Computed values

Q: What does r²SCAN give for ScInZnSe3 [P21/m, #11]?
A: The V/N is 25.9 Å³/atom.

Task: estimate the GGA-PBEsol result for ordered SrYAuSe0.5S2.5 [Pm, #6].
Answer: V/N 23.2 Å³/atom

Q: What does r²SCAN give for Fe2Ni5 [C2/c, #15]?
A: The V/N is 10.9 Å³/atom.

Q: What does HSE give for Cd2Pb2PAs3 [C2]?
A: The V/N is 29.1 Å³/atom.

Task: estimate the r²SCAN result for YSc4AlN6 [C2/m].
Answer: V/N 11.5 Å³/atom

Task: estimate the r2SCAN+rVV10 result for Ni4AgPdSn8 [C2/m, #12].
Answer: V/N 19.2 Å³/atom

In the lab, SrZn2 (Imma) shows a volume of 24.28 Å³/atom (diffraction).
Task: estimate the r²SCAN result for SrZn2 [P6/mmm, #191].
Answer: V/N 25.0 Å³/atom

Q: What does r²SCAN give for LaRuPdSi2 [I-4m2, #119]?
A: The V/N is 17.9 Å³/atom.

Task: estimate the HSE result for Ca2Ti2SnO8 [C2/m, #12].
Answer: V/N 12.9 Å³/atom

Task: estimate the GGA-PBEsol result for Li3Al2GaO6 [Cm, #8].
Answer: V/N 10.3 Å³/atom

Q: What does r²SCAN give for Rh7Ge [Pmm2, #25]?
A: The V/N is 13.8 Å³/atom.

Task: estimate the PET-OMat-S (machine-learned potential) result for SrLaCuTe3 [P21/m, #11].
Answer: V/N 33.6 Å³/atom

In the lab, BaAu5 (P6/mmm) shows a volume of 21.23 Å³/atom (diffraction).
Q: What does GGA-PBEsol give for BaAu5 [P6/mmm, #191]?
A: The V/N is 22.4 Å³/atom.

Q: What does GGA-PBEsol give for Mg3SiS [Imma, #74]?
A: The V/N is 21.3 Å³/atom.

When Cu3Sn (Cmcm) is measured, the volume is 14.29 Å³/atom (293 K, diffraction).
Task: estimate the GGA-PBEsol result for Cu3Sn [I4/mmm, #139].
Answer: V/N 13.8 Å³/atom

Q: What does GGA-PBEsol give for Rh2Al3In3 [Pmc21]?
A: The V/N is 18.0 Å³/atom.

Q: What does r2SCAN+rVV10 give for IrNiCu2 [P4mm, #99]?
A: The V/N is 11.9 Å³/atom.

Task: estimate the HSE result for Cs2AuBr7 [I4/mmm, #139].
Answer: V/N 39.6 Å³/atom

Task: estimate the r²SCAN result for Li3Ba2TaN4 [C2/c, #15].
Answer: V/N 15.4 Å³/atom

Q: What does Stillinger-Weber (force field) give for ordered ZnS0.5Se0.5 [I-42d, #122]?
A: The V/N is 21.5 Å³/atom.

Experiment gives LaSi (Pnma) a volume of 25.16 Å³/atom (diffraction).
Q: What does r²SCAN give for LaSi (lanthanum monosilicide) [Cmcm, #63]?
A: The V/N is 25.8 Å³/atom.

Task: estimate the GGA-PBEsol result for Ga5NP4 [Imm2, #44].
Answer: V/N 18.1 Å³/atom

Q: What does r²SCAN give for CsSrCl3 (cesium strontium chloride) [P4/mbm, #127]?
A: The V/N is 35.5 Å³/atom.

Q: What does GGA-PBEsol give for Ir12Ni3Ru [Immm, #71]?
A: The V/N is 13.4 Å³/atom.